Computed values

Compound & Space group & System & measured & Functional & Remark & Result \\
\hline
Hf$_2$SnSiO$_8$ & I-4m2, #119 & Bi-on-Sn substitution (Bi$_\text{Sn}$), 1 in every 4 substituted & - & GGA-PBE & doubtful: it includes the strain energy of another functional's geometry & ΔE$_{sub}$ 2.92 eV \\
CdHg2SeTe2 & P3m1 & neutral Hg interstitial, 24-atom cell, from the pure elements & - & GGA-PBEsol & - & defect formation enthalpy ΔH$_f$ 1.26 eV \\
cubic AlP & - & - & - & PBE+D3(BJ) & - & average volume per atom 20.2 Å³/atom \\
Al$_2$NP & R3m, #160 & neutral vacancy on the Al sublattice (V$_\text{Al}$) (4-fold site), 28-atom supercell, -1.5% in-plane biaxial strain, (0001)-oriented in the ordered crystal's frame & - & GGA-PBEsol & - & max. displacement of host atoms 0.739 angstrom \\
ZnSiO$_3$ & C2/m, #12 & - & - & WC & - & conduction-band effective mass 0.33 mₑ \\
PdNi (100) & Pmmn, #59 & 8.1 Å slab & - & EAM (force field) & - & E$_{surf}$ 1.81 J/m² \\
ordered Sn$_{0.5}$Si$_{0.5}$O$_2$ (010) & Cmmm, #65 & 16.1 Å slab & - & PW91 & - & calculated bandgap energy 1.36 eV \\
Ta$_2$WMoSi$_8$ (010) & Cmm2, #35 & 8.0 Å slab & - & GGA-PBE & - & nearest-neighbor distance averaged over all atoms 2.549 angstrom; slab thickness between the outermost nuclei 6.473 angstrom; min. internuclear distance 2.524 angstrom \\
CaMg & R-3m & (11-20) surface, 14.8 Å film & - & PET-OMat-S (machine-learned potential) & - & E$_{surf}$ 0.42 J/m² \\
hcp Co & - & - & ordered moment = 1.71 μB (powder, for Co) & GGA-PBEsol & - & DOS near E$_F$ (about ±0.2 eV) 0.852 states/eV per atom; degree of spin polarisation around E$_F$ -62.03 %; largest on-site spin moment 1.552 Bohr magnetons \\
elpasolite Cs$_2$NaScCl$_6$ & - & - & a = 10.488 Å (X-ray powder diffraction) & GGA-PBEsol & - & lattice parameter a 10.41 angstrom \\
Ta$_2$NbSb & Ama2, #40 & - & - & LAK & - & DOS near E$_F$ (about ±0.4 eV) 0.437 states/eV per atom; E$_{mix}$ (ref. Nb$_3$Sb and Ta$_3$Sb, both Pm-3n) 2.410 meV per atom \\
Co2HfSi2 & I4/mmm & - & - & MACE-MPA-0 (machine-learned potential) & - & average volume per atom 13.5 Å³/atom \\
Pt & Fm-3m, #225 & - & - & AM05 & - & DOS near E$_F$ (about ±0.4 eV) 1.550 states/eV per atom \\
ordered Ge$_{0.5}$Si$_{0.5}$O$_2$ & P2$_1$, #4 & neutral vacancy on the Si sublattice (V$_\text{Si}$), supercell of 24 atoms & - & GGA-PBE & - & calculated largest energy gap near the Fermi level 1.857 eV; calculated E$_{gap}$ (HOMO-LUMO) 1.118 eV \\
Au$_3$CuSn$_4$ (100) & C2/m, #12 & 10.8 Å slab & - & GGA-PBEsol & - & nearest-neighbor distance averaged over all atoms 2.645 angstrom; slab thickness between the outermost nuclei 10.23 angstrom; min. internuclear distance 2.571 angstrom \\
Al$_5$GaN$_6$ & P31m, #157 & C-on-N substitution (C$_\text{N}$) (site 3 of 3), doped with 16.7% carbon & - & GGA-PBE & - & calculated largest energy gap near the Fermi level 3.377 eV; calculated E$_{gap}$ (HOMO-LUMO) 0.000 eV \\
Zn$_4$S$_3$O & P3m1, #156 & - & - & GGA-PBE & - & average volume per atom 18.4 Å³/atom \\
LaAgO$_2$ (11-20) & P6$_3$/mmc, #194 & 7.7 Å slab & - & GGA-PBE & - & E$_{surf}$ 0.63 J/m² \\
akimotoite (MgSiO$_3$) & R-3, #148 & (0001) surface, 13.7 Å slab & - & GGA-PBE & - & ionization potential 5.11 eV \\
2H-MoSe$_2$ & P6$_3$/mmc, #194 & neutral interstitial H atom (H$_\text{i}$), supercell of 24 atoms & - & PBE+D3(BJ) & - & max. displacement of host atoms 0.053 angstrom \\
Al$_3$InGa$_2$N$_6$ & P1, #1 & - & - & r²SCAN & doubtful: it includes the strain energy of another functional's geometry & E$_{form}$ -1.02 eV per atom \\
Au$_2$S$_3$ (010) & Fdd2, #43 & 7.1 Å slab & - & PBE+D4 & doubtful: it includes the strain energy of another functional's geometry & E$_{surf}$ 0.72 J/m² \\
SiO2 & Pna21 & - & SiO2 (P3221): volume = 12.57 Å³/atom (diffraction) & PET-OMat-S+D3(BJ) (machine-learned potential) & - & average volume per atom 14.4 Å³/atom \\
ZrSnS$_2$Se$_2$ & Pm, #6 & 2D sheet, 2-layer-thick film & - & PBE+D3(BJ) & - & DOS near E$_F$ (about ±0.2 eV) 0.170 states/eV per atom \\
GaAl2N3 & - & (010) film, about 14 Å thick ({110} on the underlying cubic axes), with Sc for the outermost Al & - & GGA-PBEsol & - & nearest-neighbor distance averaged over all atoms 1.916 angstrom; vertical distance between the top and bottom atoms 12.89 angstrom; separation between a replacement atom and the closest atom in the rest of the thin film 1.985 angstrom \\
ordered Sn$_{0.25}$Ge$_{0.125}$Si$_{0.625}$ & R3m, #160 & Al-on-Si substitution (Al$_\text{Si}$) (next to 4 Si), 1 in every 20 substituted & - & LAK & doubtful: it includes the strain energy of another functional's geometry & ΔE$_{sub}$ 0.34 eV \\
LuGaO3 & P63/mmc & - & - & PW91 & - & calculated bandgap energy 2.48 eV \\
ordered Sc$_{0.8}$Al$_{0.2}$N (110) & I4/mmm, #139 & 8.9 Å slab & - & GGA-PBE & - & nearest-neighbor distance averaged over all atoms 2.122 angstrom; slab thickness between the outermost nuclei 6.702 angstrom; min. internuclear distance 1.995 angstrom \\
MoSeTe & P6$_3$mc, #186 & 2D sheet, 5-layer-thick film & - & GGA-PBE & - & calculated bandgap energy 0.00 eV \\
Mn2PdNi & P4/mmm & (110) surface, 4.1 Å film & - & vdW-DF-C09 & - & magnetic moment per atom 2.22 Bohr magnetons per atom \\
anti-NiAs-type NbN (10-10) & - & 10.3 Å slab & - & GGA-PBE & - & nearest-neighbor distance averaged over all atoms 2.170 angstrom; slab thickness between the outermost nuclei 9.075 angstrom; min. internuclear distance 2.134 angstrom \\